Computed values

| compound | space group | case | experiment | method | atomic volume [Å^3/atom] |
|---|---|---|---|---|---|
| Mg2GeO2Se2 | Cm | -4.5% uniaxial strain along [010] | - | DFT-PBEsol | 19.2 |
| trigonal tellurium | P3121 | - | volume = 33.99 Å³/atom (diffraction) | RPBE+D3 | 33.9 |
| Hf2O8SnZr | P-4m2 | - | - | DFT-PBEsol | 11.1 |
| CdLi2Sb2Sr | Pmc21 | - | - | PET-MAD-S 1.6 (machine-learned potential) | 26.4 |
| NiPt | P-6m2 | - | - | PET-OMat-S (machine-learned potential) | 13.5 |
| Co2Cu2Ni3 | R3m | -3% equibiaxial strain in (0001) | - | DFT-PBE | 10.7 |
| GaInPSb | R3m | -2.4% uniaxial strain parallel to [0001] | - | PBE+D3(BJ) | 27.2 |
| GeHfO8Ti2 | Pm | - | - | SevenNet-l3i5 (machine-learned potential) | 17.6 |
| SiTa | I-4m2 | - | - | SCAN | 16.4 |
| Ge2Si2Ti3W | Pm | - | - | DFT-r2SCAN | 15.4 |
| NbO8TaY2 | C2 | -1.5% equibiaxial strain in (100) | - | DFT-PBEsol | 11.8 |
| HfSSe | R3m | +1.2% uniaxial strain along [1-100] | - | PBE+D3(BJ) | 23.0 |
| ordered Hg0.5Zn0.5O | P3m1 | - | - | vdW-DF-C09 | 14.3 |
| GaInN8Y6 | C2/m | - | - | DFT-PBE | 13.9 |
| Au6HfIn6Zr3 | I-42m | - | - | DFT-PBE | 20.5 |
| Ca2PbO4 | Pbam | - | volume = 13.73 Å³/atom (diffraction) | MACE-MPA-0 (machine-learned potential) | 14.3 |
| NaCu3Cr2F12 | Cmmm | - | - | PBE+U | 12.8 |
| O6PbSn2Sr | Amm2 | - | - | vdW-DF | 15.0 |
| WSSe | P-3m1 | -1% uniaxial strain along [11-20] | - | PBE+D3(BJ) | 18.5 |
| PZT 50/50 | Pmm2 | +1% equibiaxial strain in (100) | - | DFT (LDA) | 13.3 |
| Hf2N4NbTi | Pmn21 | +2% equibiaxial strain in (001) | - | rSCAN | 11.1 |
| Ge2HfO8Si | P3m1 | - | - | MACE-MPA-0+D3(BJ) (machine-learned potential) | 22.3 |
| yttrium tantalate | Cmmm | at 7.5 GPa | YTaO4 (P2/c) at ambient pressure: volume = 12.25 Å³/atom (diffraction) | MACE-MPA-0 (machine-learned potential) | 13.0 |
| K2O6TaV | Amm2 | -1.5% equibiaxial strain in (001) | - | DFT-PBEsol | 12.1 |